formula & symmetry & system & theory & remark & result & expt. \\
\hline
Li2MgGa & Fm-3m, #225 & - & HSE12s & - & volume per atom 16.7 Å³ per atom & - \\
Sc4HfTiIr6 & C2/m, #12 & +1% equibiaxial strain in (100) & r²SCAN & - & min. optical phonon freq. at Γ (imag. as negative) 54.80 cm-1 & - \\
Fr2RbBiH5F & I4mm & - & HSE06 & - & mass per unit volume 5.103 g/cc; average nearest-neighbor distance 2.416 Å; cell length a 6.945 Å; unit-cell parameter c 10.32 Å; mean nearest-neighbour (NN) separation for fluorine 2.549 Å; mean nearest-neighbour (NN) separation for hydrogen 2.103 Å & - \\
LaYCu2Ga6 & Amm2, #38 & - & MACE-MPA-0 (machine-learned potential) & - & min. optical phonon freq. at Γ (imag. as negative) 57.61 cm-1 & - \\
NH4At & Imm2, #44 & -2% equibiaxial strain in (001) & PBEsol0 & - & theoretical energy gap 4.47 eV & - \\
GeSb2S2Te2 & R3m, #160 & sheared by +2.4% between the [11-20] and [0001] axes & rVV10 & - & strain energy Es 1.193 meV/atom; shear stress component 0.558 GPa & - \\
BaHfBi2O8 & C2/m, #12 & - & GW (G0W0@r²SCAN) & - & theoretical Eg (direct) 2.011 eV & - \\
K2Li2ZrSe4 & C222 & - & vdW-DF2 & - & E_form -1.49 eV per atom & - \\
ordered Sr0.5Ca0.5O & R-3m, #166 & - & GGA-PBEsol & without LO-TO splitting & ω_max(Γ) 447 cm-1 & - \\
TiSnS4 & I-4, #82 & - & HSE06 & - & theoretical energy gap 1.98 eV & - \\
La2LuAlO6 & R-3, #148 & - & r²SCAN & - & largest normal-mode wavenumber at the simulation cell's Brillouin-zone center 710.2 cm-1 & - \\
dolomite CaMgC2O6 & - & - & GGA-PBEsol & - & volume per atom 10.6 Å³ per atom & volume 10.72 Å³/atom (diffraction) \\